Computed values

At the r²SCAN level, AlCuNiZr (F$\bar{4}$3m) shows a lowest optical-branch frequency at the BZ center (negative for an imaginary mode) of 119.1 cm-1. In experiments on AlTaO4 (C2/m), the thermal conductivity is 3.9 W/(m K) (polycrystal, 94.5% dense, 298 K, laser flash with DSC heat capacity). At the PBEsol level, aluminum tantalate (I4$_{1}$md) shows a lowest optical-branch frequency at the BZ center (negative for an imaginary mode) of 96.69 cm-1 and a c-axis phonon thermal conductivity κ$_{ph}$ at T = 300 K of 9.693 W/(m K).